DFT results

compound & symmetry & case & functional & remark & result & observed \\
\hline
thenardite (disodium sulfate) & No. 70 & +4.5% equibiaxial strain in (001) & PBEsol & - & longest O bond length in the first coordination shell 1.497 Å; strain perpendicular to the (001) plane -1.865 % & - \\
Co$_3$GeNiSi$_3$ & No. 6 & - & optB88-vdW & - & average volume per atom 12 A^3/atom & - \\
IPTa & No. 187 & - & r2SCAN+D3(BJ) & - & average volume per atom 23 A^3/atom & - \\
Ga8P7As & F-43m & +0.75% biaxial strain in the (111) plane & PBE & - & cell parameter a 11.11 Å; crystallographic density D$_x$ 4.116 g/cm³; nearest-neighbor distance averaged over all atoms 2.393 Å; shortest Ga–X distance (X in the first shell) 2.382 Å; longest Ga bond length in the first coordination shell 2.455 Å & - \\
AlB$_2$N$_6$Sc$_3$ & No. 8 & at p = 5 GPa & PET-OMAD-S (machine-learned potential) & - & average volume per atom 11 A^3/atom & - \\
TaNb5AsP5 & Cm & - & PET-MAD-S 1.6 (machine-learned potential) & - & formation energy -1.0 eV/atom & - \\
GeN$_8$SiSn$_2$Zn$_4$ & No. 1 & -3% equibiaxial strain in (001) & PBE & - & cell parameter a 5.191 Å; unit cell dimension b 5.488 Å; cell length c 6.758 Å; crystallographic density D$_x$ 6.138 g/cm³; nearest-neighbor distance averaged over all atoms 1.892 Å; shortest Zn–X distance (X in the first shell) 2.015 Å & - \\
InO$_6$Sr$_2$V & No. 225 & +0.75% [110]/[001] shear strain & r2SCAN & - & directional harmonic mean hole mass ⟨1/m$_h$*⟩⁻¹ 1.218 m_0; energy relative to the unstrained structure 0.169 meV/atom; shear stress σ$_s$ 0.564 GPa & - \\
InAl2BAs4 & R3m & - & LDA & - & cell parameter a 3.901 Å; cell length c 38.71 Å; crystallographic density D$_x$ 4.681 g/cm³; nearest-neighbor distance averaged over all atoms 2.318 Å & - \\
GaInN$_4$Sc$_2$ & No. 166 & - & PBE & - & average volume per atom 12 A^3/atom & - \\
HfTaC2 & P4/mmm & - & r2SCAN & - & Debye characteristic temperature from elastic data 581.9 K & - \\
Be$_2$Ge & No. 225 & - & r2SCAN & without LO-TO splitting & highest-frequency Γ mode without LO–TO splitting 376 1/cm & - \\
Gd2Co7-type La$_2$Ni$_7$ & - & +1% equibiaxial strain in (0001) & PBEsol & - & density of states N(E) averaged over approximately E$_F$ ± 0.4 eV 0.930 states/eV per atom; energy relative to the unstrained structure 1.916 meV/atom; average in-plane stress (tensile positive) 2.278 GPa & - \\
F$_8$MnNi$_3$ & No. 10 & - & PET-OMat-S (machine-learned potential) & - & Voigt–Reuss–Hill shear modulus 39.90 GPa; aggregate Young's modulus Y (VRH) 105.7 GPa & - \\
NbS$_5$Ta & No. 1 & - & PBEsol & - & average volume per atom 22 A^3/atom & - \\
Cd5S3Se2 & R3m & at 8 GPa & vdW-DF2 & - & directional harmonic mean hole mass ⟨1/m$_h$*⟩⁻¹ 0.240 m_0 & - \\
MoN$_2$Ta & No. 174 & +3% axial strain in the [11$\bar{2}$0] direction & RPBE & - & density of states N(E) averaged over approximately E$_F$ ± 0.4 eV 0.450 states/eV per atom & - \\
N$_2$NbV & No. 156 & -0.5% equibiaxial strain in (0001) & PET-OMAD-S (machine-learned potential) & - & average volume per atom 10 A^3/atom & - \\
LaO$_2$SV & No. 123 & - & SevenNet-l3i5 (machine-learned potential) & - & average volume per atom 15 A^3/atom & - \\
C$_2$Ge$_2$PbSi$_3$ & No. 156 & - & GFN1-xTB (tight binding) & - & average volume per atom 17 A^3/atom & - \\
4H-gold & No. 194 & - & PET-OMat-S (machine-learned potential) & - & average volume per atom 18 A^3/atom & Au (Fm-3m): volume 16.88 Å³/atom (293 K, diffraction) \\
Hf$_3$O$_8$Zr & No. 65 & - & MACE-MPA-0 (machine-learned potential) & - & formation energy -3.6 eV/atom & - \\
alpha-quartz germanium(IV) oxide & No. 154 & - & PBE0 & - & calculated minimum direct band gap 5.926 eV & band gap 6.6 eV (hexagonal, quartz type) \\
fluorite-type barium difluoride & - & - & rev-vdW-DF2 & doubtful & softest optical mode frequency at q = 0 (negative if unstable) 197.0 1/cm & - \\
La$_4$LuO$_{12}$Sc$_3$ & No. 2 & +4.5% [010]/[100] shear strain & r2SCAN & - & average electron effective mass 1.47 m_0 & - \\
HfZr3O8 & Amm2 & - & LAK & doubtful: it includes the strain energy of another functional's geometry & formation energy -3.8 eV/atom & - \\
Cs2MnCoI6 & P-3m1 & - & PBE & - & average volume per atom 41 A^3/atom & - \\
AlB2-type CaSi2 & P6/mmm & - & revPBE & - & average volume per atom 21 A^3/atom & CaSi2 (P-3m1): volume 22.25 Å³/atom (diffraction) \\
GeSi & No. 166 & +2% axial strain in the [11$\bar{2}$0] direction & PBEsol & - & softest optical mode frequency at q = 0 (negative if unstable) 78.81 1/cm & - \\
Pt$_2$Se$_6$Zr & No. 164 & +2.4% equibiaxial strain in (0001) & vdW-DF & - & density of states N(E) averaged over approximately E$_F$ ± 0.2 eV 0.168 states/eV per atom & - \\
Ti2NbCAs2 & P3m1 & - & PBE & - & calculated VBM–CBM gap 0.0 eV & - \\
AlInN$_2$ & No. 187 & at p = 8 GPa & PBE & - & directional harmonic mean hole mass ⟨1/m$_h$*⟩⁻¹ 0.601 m_0 & - \\